First-principles data

At the DFT (LDA) level, B2 rhodium aluminide (No. 221) shows a heat of formation of -1.11 eV per atom. In experiments on it, the formation enthalpy is -212.7 kJ/mol (powder, direct synthesis calorimetry).
At the PBE0 level, calcite-type gallium orthoborate (r2SCAN-optimized structure) shows a theoretical VBM–CBM gap of 7.01 eV.
According to PBE+D3, diamond cubic elemental silicon (No. 227) has a theoretical VBM–CBM gap of 0.56 eV. Experiment gives it a band gap of 1.12 eV (diamond structure).
According to DFT-r2SCAN, CsYTe₃O₈ (No. 148) has a cohesive energy (E_c) of 4.46 eV per atom.